Computed values

At the GGA-PBEsol level, SiO2 in P6422 (-0.75% uniaxial strain along [1-100]) shows a volume per atom of 13.8 Å^3/atom. As measured, unstrained SiO2 (P6222) has a volume of 13.23 Å³/atom (diffraction).
According to Stillinger-Weber (force field), Cd2HgSTe2 in #156 has a volume per atom of 30.7 Å^3/atom.
According to GGA-PBE, K2ClBr in #166 (-0.8% biaxial strain parallel to (0001)) has a volume per atom of 34.6 Å^3/atom.
At the r²SCAN level, CsCl-type LuAu shows a volume per atom of 21.5 Å^3/atom. In experiments on it, the volume is 21.35 Å³/atom (diffraction).
At the PW91 level, Sr2SbNbO6 in #25 shows a volume per atom of 16.9 Å^3/atom.
At the PET-MAD-S 1.6 (machine-learned potential) level, InGaP2 in P3m1 (+2.4% biaxial strain in the (0001) plane) shows a volume per atom of 23.8 Å^3/atom.
At the GGA-PBE level, Zn2Hg2S3Se in Pmm2 (-1.6% uniaxial strain along [100]) shows a volume per atom of 24.1 Å^3/atom.
At the PET-OMat-S (machine-learned potential) level, Re3B in #63 shows a volume per atom of 12.6 Å^3/atom. Experiment gives it a volume of 12.21 Å³/atom (diffraction).
According to PET-OMAD-S (machine-learned potential), Pb5ZnS5Se in #3 has a volume per atom of 25.8 Å^3/atom.
At the MACE-MPA-0 (machine-learned potential) level, Ni3Cu3Sn2 in #6 shows a volume per atom of 13.6 Å^3/atom.
According to PET-OMat-S (machine-learned potential), HfRuPtSi2 in I-4m2 has a volume per atom of 15.7 Å^3/atom.
According to GGA-PBEsol, D022 VNi3 (at 3 GPa) has a volume per atom of 10.6 Å^3/atom. In experiments on VNi3 (I4/mmm) at ambient pressure, the volume is 11.31 Å³/atom (diffraction).
According to PET-OMAD-S (machine-learned potential), Ba2ZrPbO6 in #123 (ordered, space group P4/mmm, 33% unlike pairs) has a volume per atom of 15.2 Å^3/atom.
According to PET-OMAD-S (machine-learned potential), SnSi4Ge5 in #44 (+1% biaxial strain parallel to (001)) has a volume per atom of 22.7 Å^3/atom.
At the r2SCAN+D3(BJ)-ATM level, CdZnSe2 in R3m shows a volume per atom of 25.4 Å^3/atom.
At the GGA-PBEsol level, Li4SrSe2I2 in #123 shows a volume per atom of 27.5 Å^3/atom.